Q: What does r2SCAN give for K3OI [Pm-3m] (at p = 6 GPa)?
A: The volume is 24.8 Å³ per atom.
When K3OI (Pm-3m) at ambient pressure is measured, the volume is 29.49 Å³/atom (diffraction).

Task: estimate the PBEsol result for L12 Pd3Ti [Pm-3m] (uniaxial strain ε = +1.6% along [001]).
Answer: resistivity from phonons at 300 K (in the basal plane) 12.63 μΩ cm, resistivity from phonons at 300 K (along c) 11.37 μΩ cm, electron-phonon coupling constant λ 0.069 and electrons' mean free path at 300 K 42.97 nm

Q: What does RPBE give for HfTiC2 [P4/mmm]?
A: The calculated band gap is 0.00 eV.

Q: What does PBE give for HfSiC2 [P-4m2]?
A: The formation energy is 0.02 eV per atom.

Q: What does PBEsol give for InF3 [R-3c]?
A: The shear modulus (Hill average) is 20.51 GPa, the Young's modulus (Hill average) is 45.07 GPa, the elastic constant C11 is 38.42 GPa, the elastic constant C12 is -8.17 GPa and the elastic constant C13 is 21.02 GPa.

Q: What does r2SCAN+rVV10 give for Rh3Pd [Pm-3m]?
A: The volume is 13.9 Å³ per atom.

Task: estimate the GW (G0W0@PBEsol) result for LiZnP [F-43m] (-1.5% uniaxial strain along [001]).
Answer: calculated band gap 1.63 eV
Experimentally, unstrained LiZnP (F-43m) has a band gap of 2.04 eV (optical measurement at room temperature).

Q: What does PBEsol give for Y2C [R-3m] (uniaxial strain ε = -1.5% along [0001])?
A: The density of states within about 0.2 eV of the Fermi level is 0.949 states/eV per atom, the mean Fermi velocity is 2.210 10⁵ m/s, the Drude plasma energy (mean over directions) is 2.581 eV, the Drude plasma energy (in the basal plane) is 2.889 eV, the Drude plasma energy (along c) is 1.813 eV and the resistivity times mean free path, ρλ (mean over directions) is 17.38 10⁻¹⁶ Ω m².

Task: estimate the WC result for ordered Ta0.5Nb0.5Al [Fm-3m].
Answer: density of states within about 0.2 eV of the Fermi level 1.026 states/eV per atom and mean Fermi velocity 4.085 10⁵ m/s

Q: What does r2SCAN+SOC give for tetragonal YC2 (at p = 3 GPa)?
A: The density of states within about 0.2 eV of the Fermi level is 0.239 states/eV per atom and the mean Fermi velocity is 9.774 10⁵ m/s.

Q: What does PET-OMAD-S (machine-learned potential) give for B2 RuAl [Pm-3m]?
A: The Poisson's ratio (Hill average) is 0.292, the longitudinal speed of sound in a polycrystal is 6.453 km/s, the transverse speed of sound in a polycrystal is 3.499 km/s and the elastic Debye temperature is 492.4 K.
Experiment gives it a Poisson's ratio of 0.28 (polycrystal, experimental column of Table 8).

Q: What does LAK give for ordered K0.5Na0.5Cl [P4/mmm] (remark: doubtful: it includes the strain energy of another functional's geometry)?
A: The energy of mixing from NaCl and KCl in the Fm-3m structure is 60.16 meV/atom.

Q: What does r2SCAN give for L12 AgPt3?
A: The calculated band gap is 0.00 eV.

Task: estimate the PBEsol result for Ti2CuRu [P4/mmm].
Answer: volume 14.0 Å³ per atom

Task: estimate the PBEsol result for AlB2N3 [I-4m2] ((100)-plane biaxial strain: +1%).
Answer: calculated smallest direct gap 3.377 eV

Task: estimate the PBEsol result for Co2LiNaO4 [R-3m] ((2+2) SL).
Answer: formation energy -1.48 eV per atom

Q: What does PBEsol give for rock-salt ZnO [Fm-3m]?
A: The volume is 9.7 Å³ per atom.
When ZnO (P63mc) is measured, the volume is 11.90 Å³/atom (293 K, diffraction).

Task: estimate the HSE06 result for antifluorite Li2Te [Fm-3m].
Answer: calculated band gap 3.60 eV

Task: estimate the PET-OMAD-S (machine-learned potential) result for half-Heusler NiHfSi.
Answer: volume 15.7 Å³ per atom

Q: What does PBEsol give for zinc-blende AlP [F-43m] ((001)-plane biaxial strain: +1.5%) (remark: without LO-TO splitting)?
A: The highest zone-center phonon is 430 cm⁻¹.
As measured, unstrained AlP (sphalerite, F-43m) has a zone-centre TO phonon of 439 cm⁻¹ (298 K).

Task: estimate the r2SCAN result for CuAl [P4/mmm].
Answer: calculated band gap 0.00 eV
In the lab, CuAl (C2/m) shows a band gap of 0 eV (metallic, no gap).

Q: What does PET-OMat-S (machine-learned potential) give for cubic BP (uniaxial strain ε = -2.4% along [111])?
A: The volume is 11.5 Å³ per atom.
Experimentally, unstrained BP (F-43m) has a volume of 11.68 Å³/atom (diffraction).

Q: What does PBE give for CsCl-type HfRu?
A: The volume is 17.1 Å³ per atom.
In experiments on it, the volume is 16.77 Å³/atom (diffraction).

Q: What does PET-OMAD-S (machine-learned potential) give for ecandrewsite (TiZnO3)?
A: The volume is 10.2 Å³ per atom.